Crystal & Space group & Case & Method & Remark & Result & measured \\
\hline
MgCd3Zn2O6 & P3m1 & Cu substituting for Zn (site 2 of 2), x_Cu = 25% & LDA+U & doubtful: the moment doesn't fit the electron count, so bands are partly filled on this k-mesh & net μ_spin per cell 1.124 μB; maximum atom-resolved spin moment 0.741 μB & - \\
HfZrTiN3 & P3m1 & neutral Ti vacancy, 24 atoms per supercell & GGA-PBEsol & - & electronic DOS in a window of about ±0.4 eV centered on the Fermi energy 0.296 states/eV per atom & - \\
Mn3BiO8 & R-3m & C substituting for O (next to 3 Mn), substituted fraction x = 1/16 & GGA-PBE & - & cell length a 5.729 Å; unit-cell parameter c 16.55 Å; average of the 3 shortest interatomic distances from the doping site 1.877 Å; lattice volume change on a per-atom basis 0.035 % & - \\
ilmenite MgTiO3 & - & (0001) surface, 9.2 Å slab & GGA-PBEsol & - & surface energy σ 1.10 J m⁻² & - \\
ordered AlAs0.5Sb0.5 & R3m & (11-20) surface, 6.3 Å slab & HSE & - & VBM depth below vacuum 5.47 eV & - \\
ordered Sc0.6In0.4N & C2/m & (100) surface, 4.6 Å slab & GGA-PBEsol & - & surface energy σ 2.40 J m⁻² & - \\
lautite (CuAsS) & - & (010) surface, 3.8 Å slab & rSCAN & doubtful: it includes the strain energy of another functional's geometry & surface energy σ 0.41 J m⁻² & - \\
Bi2Pd & I4/mmm & atomically thin sheet, 1L & vdW-DF-cx & - & electronic DOS in a window of about ±0.2 eV centered on the Fermi energy 0.387 states/eV per atom & - \\
CdGe3S4 & R3m & - & GGA-PBE & doubtful & electronic DOS in a window of about ±0.4 eV centered on the Fermi energy 0.052 states/eV per atom & - \\
Sc2InAl3N6 & P31m & - & GGA-PBEsol & - & formation enthalpy -1.25 eV per atom & - \\
In2GaSeS3 & P3m1 & - & rev-vdW-DF2 & - & calculated electronic band gap 0.00 eV & - \\
ordered Al0.75Ga0.25P & P-43m & neutral Al-on-P antisite defect, 32 atoms per supercell & GGA-PBE & - & average outward relaxation of the first-neighbor shell around the defect 0.155 Å; maximum atomic displacement in the host lattice 0.182 Å & - \\
MgAl2O4 & Imma & neutral Mg vacancy, 28 atoms per supercell & GGA-PBEsol & - & average outward relaxation of the first-neighbor shell around the defect 0.075 Å; maximum atomic displacement in the host lattice 0.091 Å & - \\
rocksalt InSe & - & - & GGA-PBE & - & calculated electronic band gap 0.00 eV & InSe (phase not stated): band gap = 1.25 eV \\
ordered Al0.25Ga0.75N & Cm & - & PET-MAD-S 1.6 (machine-learned potential) & - & formation enthalpy -0.92 eV per atom & - \\
Zr2Au & I4/mmm & (100) surface, 6.6 Å slab & rev-vdW-DF2 & - & electronic DOS in a window of about ±0.2 eV centered on the Fermi energy 1.206 states/eV per atom & - \\
Sr6GaBiO2 & P4/mmm & - & PBE+D3(BJ) & doubtful: it includes the strain energy of another functional's geometry & formation enthalpy -1.49 eV per atom & - \\
FeNiTlS2 & I-4m2 & - & GGA-PBE & not the ground state; doubtful: it includes the strain energy of another functional's geometry & formation enthalpy -0.34 eV per atom & - \\
ordered Cd0.5Zn0.5Se & P3m1 & Cl substituting for Se (next to 1 Cd and 3 Zn), x_Cl = 25% & PW91 & - & calculated width of the largest electronic gap close to EF 0.282 eV; calculated highest occupied to lowest unoccupied eigenvalue gap 0.000 eV & undoped Cd0.5Zn0.5Se (alloy, F-43m): band gap = 2.1 eV (experimental value quoted from Adachi's 2009 compilation) \\
ordered GeS0.5Te0.5 & Cm & (010) surface, 8.0 Å slab & LDA & - & VBM depth below vacuum 5.01 eV & - \\
calcite-type ZnCO3 & - & neutral C self-interstitial, 40 atoms per supercell, pure elements as reference & r²SCAN & - & formation enthalpy 4.91 eV & - \\
Fe2AlB2 & Cmmm & (100) surface, 4.3 Å film & LDA & - & electronic DOS in a window of about ±0.2 eV centered on the Fermi energy 0.898 states/eV per atom; spin polarization near the Fermi level -34.96 %; maximum atom-resolved spin moment 1.043 μB & - \\
NbMoN2 & P-6m2 & - & GGA-PBE & - & cell length a 2.959 Å; unit-cell parameter c 5.503 Å & - \\
ordered Sn0.5Si0.5O2 & I-4 & (100) surface, 8.0 Å slab & HSE & - & CBM depth below vacuum 4.94 eV & - \\
Sn2PtSe6 & P-3m1 & Ga substituting for Sn, substituted fraction x = 1/8 & PBE+D3(BJ) & - & cell length a 3.819 Å; unit-cell parameter c 16.34 Å; average of the 6 shortest interatomic distances from the doping site 2.633 Å; lattice volume change on a per-atom basis -2.346 % & - \\
NiAs-type LaI & - & (11-20) surface, 4.0 Å slab & r²SCAN+rVV10 & - & work function Φ 2.72 eV & - \\
PtCrSb2 & P-3m1 & - & GGA-PBEsol & without LO-TO splitting & ω_max(Γ) 243 cm^-1 & - \\
TiSi & Cmmm & (010) surface, 4.1 Å film & PW91 & doubtful: it includes the strain energy of another functional's geometry & surface energy σ 0.97 J m⁻² & - \\
C54 TiSi2 & Fddd & (010) surface, 8.3 Å film & PW91 & - & electronic DOS in a window of about ±0.2 eV centered on the Fermi energy 0.534 states/eV per atom & - \\
MoSeTe & R3m & - & LDA & - & hole effective mass (harmonic mean over directions) 1.007 m_0 & - \\
ZnBi2Se4 & - & atomically thin sheet & GGA-PBE & - & CBM depth below vacuum 4.68 eV & - \\
Au3Cu & P4/mmm & Zn substituting for Au (site 1 of 2), (001)-oriented, in-plane biaxial strain of +1.5%, 1 of 24 sites doped & GGA-PBE & - & cell length a 4.106 Å; unit-cell parameter c 3.977 Å; average of the 12 shortest interatomic distances from the doping site 2.837 Å; lattice volume change on a per-atom basis -0.641 % & - \\